DFT results

compound & symmetry & theory & remark & result & observed \\
\hline
Hg3Te2S & Imm2 & r²SCAN+rVV10 & - & magnetic moment 0.00 μB per atom & - \\
NaBiO3 & Cmcm & r2SCAN meta-GGA & - & volume 13.2 Å³ per atom & NaBiO3 (R-3): volume = 14.31 Å³/atom (diffraction) \\
layered FeLiO2 & - & r2SCAN meta-GGA & - & magnetic moment 0.00 μB per atom & - \\
orthorhombic CdF7RbZr & Cmcm, #63 & r2SCAN meta-GGA & without LO-TO splitting & highest zone-center phonon 588 cm⁻¹ & - \\
CsCl-type CoSc & - & r2SCAN meta-GGA & - & largest atomic moment 1.18 μB; magnetisation 0.00 T; size of the spin polarisation at Fermi level 0.0 % & - \\
monoclinic IScTe & P2_1/m, #11 & r²SCAN+D4 & - & electron effective mass 1.27 electron masses & - \\
monoclinic GaRbSe2 & C2/c, #15 & r2SCAN meta-GGA & - & density 4.02 g/cm³; cohesive energy 3.28 eV/atom & - \\
monoclinic OsPS & P2_1/c, #14 & r2SCAN meta-GGA & - & electronic permittivity 15.14; lowest optical vibration at Γ 148 cm⁻¹; highest vibration at Γ, with the longitudinal shift 513 cm⁻¹; polar coupling factor 1/ε∞ − 1/ε0 0.0183 & - \\